Calculated properties

With DFT-r2SCAN, we obtain for TaN [P-62m] (-1.5% biaxial strain in the (10-10) plane) a calculated E_gap of 0.0 eV. In the lab, unstrained TaN (ε, hexagonal, P-62m) shows a band gap of 0 eV (a metal, no gap).

With DFT-PBEsol, we obtain for K2PbCuI6 [Fm-3m] a formation energy from the elements of -0.9 eV per atom.

With GLLB-SC, we obtain for GeBi3SbTe7 [P3m1] (-1.2% biaxial strain in the (0001) plane) a calculated E_gap of 1.0 eV.

Calculations on BiSnMn [#69] (under biaxial strain of -0.75% in the (010) plane) with MACE-MPA-0 (machine-learned potential) yield a cell volume per atom of 22 A^3/atom.

With DFT-PBEsol, we obtain for rock-salt PbSe [Fm-3m] a cell volume per atom of 28 A^3/atom. Experiment gives PbSe (Fm-3m) a volume of 28.67 Å³/atom (298 K, diffraction).

Calculations on cubic perovskite CaCsF3 [#221] with DFT-PBEsol (remark: without LO-TO splitting) yield an ω_max(Γ) of 368 cm⁻¹.

Calculations on LaAlO3 [P3m1] with HSE03 yield a calculated E_gap of 3.6 eV. As measured, LaAlO3 (phase not stated) has a band gap of 5.8 eV.

Calculations on stannite SnCdCu2Se4 with DFT-PBEsol yield a cell volume per atom of 24 A^3/atom. Experiment gives it a volume of 24.26 Å³/atom (diffraction).

With PBE+U, we obtain for SnEuGe2P3 [#26] a lattice constant a of 3.789 Å, a cell length b of 8.588 Å and a cell parameter along the c axis of 10.25 Å.

Calculations on TaSbO5 [#107] with DFT-PBEsol yield a density of 4.931 g/cm3, an average distance from each atom to its closest neighbor of 1.894 Å, a lattice constant a of 5.283 Å, a cell parameter along the c axis of 9.235 Å and a ⟨dNN⟩ (Sb site, 5-fold coordination) of 1.911 Å.

Calculations on GdRb3B2O6 [#58] with PBE+U yield a highest spin moment of any atom of 6.840 μB.

With rev-vdW-DF2, we obtain for WMoS4 [Pmma] (on the lattice of WMoSe4) a harmonic average of the effective mass of holes over crystal directions of 0.779 m0.

With DFT-PBE, we obtain for CuLaOS [#129] (under biaxial strain of +0.5% in the (110) plane) a static εr of 25.

Calculations on Lu2Te3 [#167] with DFT-r2SCAN yield a density of 7.186 g/cm3, an average distance from each atom to its closest neighbor of 3.003 Å, a lattice constant a of 7.535 Å, a cell parameter along the c axis of 20.66 Å and a ⟨dNN⟩ (Te site, 4-fold coordination) of 3.026 Å. As measured, Lu2Te3 (orthorhombic, Fddd) has a density of 7.8 g/cm³ (298 K).

With DFT-r2SCAN, we obtain for NiRb2F6 [#225] a calculated Eg (direct) of 2.587 eV.

With PET-OMAD-S (machine-learned potential), we obtain for GeSi2N4 [#11] (under 15 GPa) a cell volume per atom of 10 A^3/atom.

With DFT-PBEsol, we obtain for CuGaW2O8 [P2] a calculated E_gap of 0.6 eV.

Calculations on BaPbO3 [Imma] (+0.5% uniaxial strain along [100]) with PET-OMAD-S (machine-learned potential) yield a lowest zone-centre optic mode frequency (negative when imaginary) of 61.28 cm⁻¹.

With MACE-MPA-0 (machine-learned potential), we obtain for SnAl2SrO6 [#123] a G_VRH of 50.59 GPa, a Hill Young's modulus EH of 137.7 GPa, a c11 of 218.4 GPa, a c12 of 157.0 GPa, a c13 of 112.4 GPa and a c33 of 289.9 GPa.

Calculations on Sc3TlN [Pm-3m] with MACE-MPA-0 (machine-learned potential) yield a G_VRH of 78.11 GPa, a Hill Young's modulus EH of 186.4 GPa, a c11 of 175.7 GPa, a c12 of 64.04 GPa, a c44 of 97.81 GPa and a VRH Poisson's ratio of 0.193.

Calculations on LaLuO3 [P3m1] with DFT-PBEsol yield a c33 of 158.7 GPa, a c44 of 73.47 GPa, a VRH Poisson's ratio of 0.397, a longitudinal acoustic velocity (polycrystalline average) of 4.565 km/s, an aggregate shear-wave velocity VS of 1.885 km/s and a θD from elastic constants of 262.8 K.

Calculations on hexagonal close-packed Ti with DFT-PBE yield a DOS within ~0.2 eV of EF of 1.044 states/eV per atom and an average Fermi velocity of 2.790 10⁵ m/s.

With DFT-PBEsol, we obtain for Mg2GeO4 [#227] a lowest zone-centre optic mode frequency (negative when imaginary) of 204.2 cm⁻¹, a mean high-frequency relative permittivity of 3.380, a zero-frequency electronic refractive index (directional average) of 1.839 and a double refraction (ne − no) of 0.000. Experiment gives it a refractive index of 1.769 (powder, at 589 nm, grain immersion in white light).

With DFT-PBEsol, we obtain for PtFe [#166] a DOS within ~0.2 eV of EF of 0.756 states/eV per atom, an average Fermi velocity of 4.487 10⁵ m/s, a spin polarisation near the Fermi level of -48.81 %, a highest spin moment of any atom of 2.831 μB and an energy relative to the CsCl-type phase of -85.60 meV per atom. Experiment gives PtFe (CuAuI type, P4/mmm) an ordered moment of 2.8 μB (for Fe, 300 K, atomically ordered).

Calculations on Au3AgO2 [#166] (under biaxial strain of -0.75% in the (0001) plane) with DFT-PBEsol yield an out-of-plane strain ε⊥ for the (0001) orientation of 1.169 %.

With Stillinger-Weber (force field), we obtain for zinc-blende CdS [F-43m] (remark: doubtful: it includes the strain energy of another functional's geometry) an energy difference ΔE with respect to the wurtzite phase of -0.26 meV per atom.

With DFT-PBEsol, we obtain for Mg4AsI5 [P-62m] a calculated Eg (direct) of 1.290 eV.

With DFT-PBE, we obtain for HfNF [#2] (under biaxial strain of +2% in the (001) plane) a calculated Eg (direct) of 2.914 eV.

With DFT-PBE, we obtain for A-type Pr2O3 [#164] (under biaxial strain of +1% in the (10-10) plane) a cell parameter along the c axis of 6.068 Å, a density of 7.099 g/cm3, an average distance from each atom to its closest neighbor of 2.366 Å, a minimum first-shell coordination distance d_min of Pr of 2.307 Å, a maximum first-shell bond length around praseodymium of 2.696 Å and an out-of-plane strain ε⊥ for the (10-10) orientation of -1.115 %. In the lab, unstrained Pr2O3 (A-type (hexagonal La2O3 type), P-3m1) shows a = 3.85, c = 6 Å. In the lab, unstrained Pr2O3 (trigonal, P-3m1) shows a density of 6.88 g/cm³.

Calculations on ordered AlP0.875As0.125 [#160] with DFT-PBE yield a cell volume per atom of 21 A^3/atom.

With WC, we obtain for orthorhombic LaTiO3 [Pnma] (-0.75% biaxial strain in the (001) plane) a calculated E_gap of 0.0 eV. Measurements on unstrained LaTiO3 (Pnma) find a band gap of 0.1 eV (300 K, optical conductivity).

Calculations on Co7PtPd6 [P4/mmm] (at 4 GPa) with MACE-MPA-0 (machine-learned potential) yield a cell volume per atom of 13 A^3/atom.